First-principles data

diyttrium carbide, slab model of the (11-20) surface, slab thickness of about 7 Å by GGA-PBEsol → a 6.167 Å, length of lattice vector b 6.420 Å, mean NN distance 2.279 Å, out-of-plane distance between the outermost atoms 5.301 Å
Y8BiTe4Se3 in #166, S substituting for Se, substituted fraction x = 1/6 by r²SCAN → substitutional energy -0.5 eV
L12 TaCo3 in #221, Pd substituting for Ta, substituted fraction x = 1/8 by PBEsol+DMFT → maximum long-time d-shell magnetic moment in the paramagnetic phase 0.333 μ_B, largest instantaneous d-shell magnetic moment 1.474 μ_B
hexagonal Ga2S3 in P61, I substituting for S (site 3 of 3), 1 in 18 by mBEEF (remark: doubtful: it includes the strain energy of another functional's geometry) → substitutional energy 2.0 eV
orpiment (As2S3) in P21/c, Te substituting for S (site 1 of 3), 1 in 24 by rSCAN (remark: doubtful: it includes the strain energy of another functional's geometry) → substitutional energy 0.3 eV
CoNi2Sn4(110) in #12, 11.3 Å thick film by WC → vacuum work function 4.3 eV
ordered ScSe0.25S0.75 in #221, Ti substituting for Sc (next to 6 S), substituted fraction x = 1/16 by PET-OMat-S (machine-learned potential) → substitutional energy 1.5 eV
Nb2TiMoC4 in #119, Hf substituting for Mo, substituted fraction x = 1/4 by WC → average DOS within approximately ±0.4 eV of the Fermi level 0.385 states/eV per atom
YScInN3 in Pmmn, (010) surface, 4.7 Å film by HISS → electron affinity χ 1.7 eV
Ag7Cu2 in P-3m1 by HSE → average DOS within approximately ±0.4 eV of the Fermi level 0.226 states/eV per atom
YNi3Si2 in #191 by HSE → calculated band gap Eg 0.0 eV
Y3Rh2AuIn3 in #157, neutral Au-on-Rh antisite, 27 atoms per supercell by GGA-PBEsol → average DOS within approximately ±0.4 eV of the Fermi level 0.613 states/eV per atom
Na2MnTeO6 in #146, F substituting for O (3-fold site), substituted fraction x = 1/24 by r2SCAN+rVV10 → total spin magnetic moment of the cell 13 μ_B, largest atomic spin magnetic moment 3.424 μ_B
Ti3Zn3N in #227, Mo substituting for Ti, substituted fraction x = 1/12 by HSE → average DOS within approximately ±0.4 eV of the Fermi level 0.444 states/eV per atom
Ta2IrAl3(10-10) in #194, 8.9 Å thick film by HSE → average DOS within approximately ±0.2 eV of the Fermi level 0.311 states/eV per atom
Ga2PAs in R-3m, (11-20) surface, 9.8 Å film by r2SCAN+rVV10 → calculated band gap Eg 0.9 eV; vs experimental value: bulk Ga2PAs (alloy, F-43m): band gap = 2.0 eV (300 K)
TaNb2Ge6 in #21, Bi substituting for Ge (next to 5 Ge, 2 Nb and 3 Ta), with 16.7% bismuth by r2SCAN+SOC → average DOS within approximately ±0.4 eV of the Fermi level 0.359 states/eV per atom
L12 PdCu3 in #221 by r2SCAN+SOC → average DOS within approximately ±0.4 eV of the Fermi level 0.352 states/eV per atom
LaTaN2O in #69 by r²SCAN → median energy of optical transitions 4.601 eV
WCo3Ni4 in #139, neutral interstitial H, 32-atom simulation cell, with respect to the elemental phases by vdW-DF2 (remark: doubtful: it includes the strain energy of another functional's geometry) → formation energy 0.7 eV
FeCo2Pt, slab model of the (100) surface, roughly 7 Å in thickness, outermost Fe sites occupied by Ru by v2-sregTM → average DOS within approximately ±0.2 eV of the Fermi level 0.799 states/eV per atom, spin polarization near the Fermi level -40.12 %, largest atomic spin magnetic moment 2.861 μ_B
MgPd3In3 in #166, Ag substituting for In, substituted fraction x = 1/12 by r2SCAN+SOC → average DOS within approximately ±0.4 eV of the Fermi level 0.370 states/eV per atom
Sc2HfRu3 in P4/mmm by WC → average DOS within approximately ±0.2 eV of the Fermi level 0.640 states/eV per atom
Pd9Sn2Bi in P4/mmm by HSE → average DOS within approximately ±0.4 eV of the Fermi level 0.269 states/eV per atom